With EAM (force field), we obtain for Cu3NiAl4 in R3 (remark: without LO-TO splitting) a maximum zone-center phonon frequency (no LO-TO splitting) of 300 1/cm.
Experimentally, unstrained VOF3 (P21/c) has a volume of 13.02 Å³/atom (183 K, diffraction). With PBE+D3(BJ), we obtain for VOF$_{3}$ (vanadium oxytrifluoride) in P2$_{1}$/c, monoclinic (biaxial ε$_{∥}$ = +0.75%, (010) plane) a volume per atom of 14.1 Å³ per atom.